Computed values

## LuCu2Ni2In (space group P-4m2)
PET-OMat-S (machine-learned potential) results
V/N: 14.7 Å³/atom

## B1 aluminium nitride
DFT-r2SCAN results
harmonic average of the effective mass of holes over crystal directions: 0.583 m₀

## carbon diselenide (space group Pa-3)
DFT-HSE06 results
remark: doubtful: it includes the strain energy of another functional's geometry
ΔE relative to P42/mnm: -10.68 meV/atom

## HfAlGe (space group Cmcm), -0.75% biaxial strain in the (001) plane
DFT-PBEsol results
D(E) averaged from about 0.2 eV below to about 0.2 eV above EF: 0.438 states/eV per atom
strain energy per atom: 1.115 meV/atom
direction-averaged in-plane stress σip (positive for tension): -1.156 GPa

## BaCd2 (space group P6/mmm)
DFT-r2SCAN results
remark: doubtful: it relaxed to a cell whose proportions differ from the given one's by over 8%
D(E) averaged from about 0.2 eV below to about 0.2 eV above EF: 0.860 states/eV per atom
average Fermi velocity: 4.560 10⁵ m/s

## melilite-type Sr2MnGe2OS6, AFM, alternating (100) planes
r²SCAN+rVV10 results
calculated min. direct gap: 2.356 eV
lab value: Sr2MnGe2OS6 (P-421m): band gap = 3.2 eV (powder, diffuse reflectance)

## CuMn2Se4 (space group C2/m)
DFT-PBEsol results
D(E) averaged from about 0.2 eV below to about 0.2 eV above EF: 0.712 states/eV per atom
spin polarisation in the vicinity of the Fermi level: -24.08 %
largest local spin magnetic moment μ_spin: 2.978 Bohr magnetons

## Tl2GeSe3 (space group P-1), +1.5% isotropic strain within the (001) plane
DFT-r2SCAN results
harmonic average of the effective mass of holes over crystal directions: 0.735 m₀
strain energy per atom: 0.870 meV/atom
direction-averaged in-plane stress σip (positive for tension): 0.355 GPa

## ScMnGe (space group I4/mmm)
PBEsol+DMFT results
calculated energy gap: 0.00 eV

## ordered In0.5Al0.5S (space group Ima2)
rev-vdW-DF2 results
V/N: 23.8 Å³/atom

## TiInCl6 (space group R-3)
DFT-HSE06 results
calculated energy gap: 0.00 eV

## Zr4Ti2MoBi (space group Amm2)
DFT-HSE06 results
V/N: 20.7 Å³/atom

## LiGaCl3Br (space group P1)
DFT-PBEsol results
calculated min. direct gap: 4.314 eV

## SrPb2 (space group P21/m)
DFT-r2SCAN results
formation enthalpy: -0.52 eV per atom

## Ba2Bi2O5 (space group P21/c)
MN15-L results
calculated energy gap: 2.29 eV

## CaLaY2Te4 (space group Imma), Imma order with 46% unlike pairs
PET-OMat-S (machine-learned potential) results
formation enthalpy: -1.47 eV per atom